ordered Sn0.5Si0.5O2 in C222_1, No. 20 | GGA-PBEsol | volume: 16.2 Å3/atom
Ge4SiC3 in P3m1 | PET-OMAD-S (machine-learned potential) | volume: 13.9 Å3/atom
ordered Sn0.5Ge0.5S0.5Te0.5 in R3m, No. 160 | GGA-PBEsol | volume: 24.9 Å3/atom
Ti4CN3 in R-3m, No. 166 | PET-OMAD-S (machine-learned potential) | volume: 9.4 Å3/atom
ordered Cd0.5Zn0.5Se in R3m, No. 160 | MACE-MPA-0+D3(BJ) (machine-learned potential) | volume: 25.7 Å3/atom
Mg3Cd3SeS5 in P31m | LAK | volume: 25.2 Å3/atom
ordered In0.5Al0.25Ga0.25N in Pm, No. 6 | GFN1-xTB (tight binding) | volume: 14.8 Å3/atom
α′-CoFe | PET-OMat-S (machine-learned potential) | volume: 11.5 Å3/atom; vs experimental value: volume = 11.66 Å³/atom (diffraction)
Ag3TaS2Te2 in Cmm2 | GGA-PBE | volume: 31.0 Å3/atom
SrBiS2F in P4/nmm, No. 129 | r2SCAN+D3(BJ) | volume: 22.6 Å3/atom; vs experimental value: volume = 22.98 Å³/atom (300 K, diffraction)
ordered MgSi0.5Ge0.5O3 in Cm, No. 8 | GGA-PBE | volume: 10.0 Å3/atom
Sc2InY3Al6N12 in P31m, No. 157 | PET-OMAD-S+D3(BJ) (machine-learned potential) | volume: 13.0 Å3/atom